First-principles data

With r²SCAN, we obtain for a sheet of MgZnCl4 an ionisation energy of 8.3 eV.

Calculations on the (001) rocksalt silver chloride surface (8.4 Å thick layer) with PBE0@PBE yield an ionisation energy of 7.1 eV. When AgCl (Fm-3m) is measured, the ionisation energy is 6 eV (photoemission threshold).

Calculations on the (010) CuGaSSe surface in Cc, #9 (3.8 Å thick layer) with GGA-PBE yield an ionisation energy of 5.6 eV.

Calculations on the (11-20) surface of YAlO3 in R-3c (7.9 Å film) with GGA-PBEsol yield an ionisation energy of 6.5 eV.

Calculations on a sheet of Mo2Se3Te with GGA-PBEsol (remark: doubtful) yield an ionisation energy of 5.0 eV.

With GGA-PBEsol, we obtain for a 2D sheet of Al3In2GaSe6 (remark: doubtful) an ionisation energy of 5.8 eV.

Calculations on a 2D sheet of hafnium disulfide with GGA-PBE yield an ionisation energy of 7.0 eV.

Calculations on a 2D sheet of α-tin selenide (thickness of 3 layers) with HSE06@PBE yield an ionisation energy of 4.6 eV. As measured, SnSe (orthorhombic (GeS-type, Pnma)) has an ionisation energy of 4.92 eV ((100) face, XPS secondary cut-off).

Calculations on the (100) hafnium oxide surface in Pca2_1, #29 (10.4 Å thick layer) with HSE06@PBE yield an ionisation energy of 8.4 eV.

With WC, we obtain for the (110) HfReS2Te2 surface in Imm2, #44 (5.3 Å thick layer) an ionisation energy of 5.0 eV.

With GGA-PBE, we obtain for the (100) surface of BaSrHf2O6 in I-42m (11.7 Å film) an ionisation energy of 5.7 eV.

With HSE06@PBE, we obtain for the (100) IrSbTe surface in Pca2_1, #29 (6.4 Å thick layer) an ionisation energy of 5.2 eV.

Calculations on the (11-20) surface of InGaZnO4 in R3m (8.3 Å film) with AM05 yield an ionisation energy of 6.0 eV.

With r²SCAN, we obtain for a (110) thin film of potassium fluoride (roughly 11 Å in thickness, outermost K sites occupied by Ag) an ionisation energy of 6.5 eV.

With r2SCAN+D3(BJ), we obtain for a sheet of Sb4S3Te3 in Cm (2 layers) (remark: doubtful) an ionisation energy of 4.6 eV.

With r²SCAN, we obtain for the (110) aluminum antimonide surface (8.8 Å thick layer) an ionisation energy of 5.1 eV. Experiment gives it an ionisation energy of 5.22 eV (single crystal, (110) face, 2e+17 carriers per cm³, 300 K, p-type, photoemission threshold).

Calculations on the (100) InGa2PAs2 surface in Imm2, #44 (4.0 Å thick layer) with HSE06@PBE yield an ionisation energy of 5.6 eV.

Calculations on the (110) MgCdTe2 surface in I-42d, #122 (6.9 Å thick layer) with GGA-PBEsol yield an ionisation energy of 5.5 eV.

With r²SCAN, we obtain for the (10-10) surface of PbS in P63mc (10.7 Å film) an ionisation energy of 5.1 eV. When PbS (Fm-3m) is measured, the ionisation energy is 5 eV (photoemission threshold).

With r²SCAN, we obtain for a 2D sheet of SnPtSe2S2 an ionisation energy of 6.3 eV.

Calculations on a 2D sheet of 3R-tungsten disulfide in R3m, #160 (thickness of 2 layers) with rev-vdW-DF2 (remark: doubtful) yield an ionisation energy of 5.5 eV. As measured, WS2 (R3m) has an ionisation energy of 5.74 eV (film, 1 layer).

Calculations on the (001) NaCl-type calcium selenide surface (8.8 Å thick layer) with GGA-PBEsol yield an ionisation energy of 4.8 eV.

With r²SCAN, we obtain for the (100) ScIn2N3 surface in Cmc2_1, #36 (16.0 Å thick layer) an ionisation energy of 5.6 eV.

With r2SCAN+rVV10, we obtain for the (110) anatase titanium dioxide surface in I4_1/amd, #141 (6.7 Å thick layer) an ionisation energy of 6.8 eV. When TiO2 (anatase, I41/amd) is measured, the ionisation energy is 7.3 eV (valence band maximum relative to vacuum).

With LDA, we obtain for a 2D sheet of Sn2S3Se in Pmc2_1, #26 (thickness of 2 layers) (remark: doubtful) an ionisation energy of 6.3 eV.

Calculations on the (11-20) GaAl2P3 surface in P3m1, #156 (3.9 Å thick layer) with optB88-vdW yield an ionisation energy of 6.1 eV.

Calculations on a 2D sheet of 1T-hafnium diselenide in P-3m1, #164 (thickness of 5 layers) with PBE+D3(BJ) yield an ionisation energy of 5.4 eV.

With HSE06, we obtain for the (11-20) surface of ScGaN2 in P3m1 (5.0 Å film) an ionisation energy of 5.1 eV.

Calculations on the (010) GeSiN2O surface in Cm, #8 (6.0 Å thick layer) with GGA-PBEsol yield an ionisation energy of 6.6 eV.

With PBE+D3, we obtain for a 2D sheet of InBiBr6 an ionisation energy of 7.1 eV.

Calculations on the (100) surface of InGaP2 in Pmn21 (8.0 Å film) with PBEsol+D3(BJ) yield an ionisation energy of 5.3 eV.

With LAK, we obtain for a 2D sheet of CrAsS4 (remark: not the ground state) an ionisation energy of 6.4 eV.